Crystal	Space group	Case	expt.	Method	Remark	Volume [Å³/atom]
Al7PAs6	R3m	+2.4% uniaxial strain along [0001]	-	DFT-PBE	-	23.4
epsilon-GaSe	-	-1.2% axial strain in the [11-20] direction	unstrained GaSe (P-6m2): volume = 24.14 Å³/atom (diffraction)	PET-OMAD-S+D3(BJ) (machine-learned potential)	-	22.7
NiAs-type BaO	-	-0.5% equibiaxial strain in (0001)	-	rigid-ion Morse (force field)	-	20.7
Mo₂Se₃Te	P3m1, trigonal	ordered, space group P3m1, 6% unlike pairs	-	SevenNet-0+D3(BJ) (machine-learned potential)	-	21.2
AlB₅As₆	Pm, monoclinic	+2% equibiaxial strain in (100)	-	rev-vdW-DF2	-	15.9
Cd₃Zn₂O₅	R-3m, rhombohedral	-	-	DFT-PBE	-	12.1
clinoenstatite (MgSiO3)	P21/c	+1.2% uniaxial strain along [100]	unstrained MgSiO3 (P21/c): volume = 10.41 Å³/atom (diffraction)	rigid-ion Morse (force field)	-	10.8
NaBiS₂	R-3m, rhombohedral	+1% axial strain in the [11-20] direction	-	DFT-PBEsol	-	23.6
Y₃Sc₂InN₆	Cm, monoclinic	+2% equibiaxial strain in (001)	-	DFT-PBEsol	-	13.4
ScInN₂	R-3m, rhombohedral	-0.8% equibiaxial strain in (0001)	-	DFT-PBE	-	12.2
CuWO₃	Pm-3m, cubic	-	-	PBE+U	-	11.8
Ga₄AlBN₆	P3m1, trigonal	-	-	PET-MAD-S 1.6 (machine-learned potential)	-	10.3
PdNi₆Cu₂Sn₃	P-3m1, trigonal	-	-	DFT-PBEsol	-	13.1
W6PtAl	Pm-3	-	-	PET-OMat-S (machine-learned potential)	-	15.9
InAuO	Cmme, orthorhombic	-	-	DFT-r2SCAN	-	20.3
HfZrO₄	Pmn2₁, orthorhombic	at 2 GPa	-	DFT-PBEsol	-	12.5
Th2AsO2I	P4mm	-	-	DFT (LDA)	-	20.3
MgO	Fm-3m	-	volume = 9.34 Å³/atom (300 K, diffraction)	r2SCAN+D3(BJ)-ATM	-	9.2
K₂WCl₆	Fm-3m, cubic	at 1 GPa	-	DFT-PBEsol	-	23.9
Ge₄SnSe₅	R-3m, rhombohedral	-	-	DFT-PBE	-	23.7
Cd4Zn4STe7	Cm	-2% biaxial strain in the (100) plane	-	Stillinger-Weber (force field)	-	29.2
Pb₂TiSnO₆	I4mm, tetragonal	at 3 GPa	-	PET-OMat-S (machine-learned potential)	doubtful: the cell's symmetry or starting geometry may have kept it from a lower structure	14.0
Nb₄CN₂	I4/mmm, tetragonal	+0.75% equibiaxial strain in (001)	-	DFT-PBE	-	12.4
HfWTe₈	P422, tetragonal	-1.5% equibiaxial strain in (001)	-	MACE-MPA-0 (machine-learned potential)	-	29.3